Calculated properties

When trigonal NiCuRu4 (P-3m1) (1/1 superlattice) is calculated with PBEsol, the density is 11.40 g/cm³, the mean distance to the nearest neighbour is 2.592 Å, the lattice constant a is 2.640 Å, the lattice constant c is 12.70 Å, the mean distance from Ni to its 12 nearest neighbours is 2.618 Å and the mean distance from Cu to its 12 nearest neighbours is 2.646 Å.

When RuPtIr2Co2 (Pm) (1 + 1 superlattice) is calculated with LDA, the density is 17.25 g/cm³, the mean distance to the nearest neighbour is 2.519 Å, the lattice constant a is 4.606 Å, the lattice constant b is 2.645 Å, the lattice constant c is 6.309 Å and the β of the conventional cell is 90.31 °.

We ran PBE on orthorhombic NbTaN2 (Imm2) (3/3 superlattice) and found that its density is 11.45 g/cm³, its mean distance to the nearest neighbour is 2.226 Å, its lattice constant a is 2.913 Å, its lattice constant b is 2.914 Å, its lattice constant c is 30.94 Å and its mean distance from Nb to its 6 nearest neighbours is 2.243 Å.

In experiments on PdSi (Pnma), the density is 7.693 g/cm³ (MnP type, X-ray density) and a = 5.617, b = 3.391, c = 6.153 Å (diffraction, on the paper's own axes). When orthorhombic palladium monosilicide is calculated with r²SCAN, the density is 7.551 g/cm³, the mean distance to the nearest neighbour is 2.441 Å, the lattice constant a is 5.610 Å, the lattice constant b is 3.441 Å, the lattice constant c is 6.130 Å and the mean distance from Si to its 8 nearest neighbours is 2.577 Å.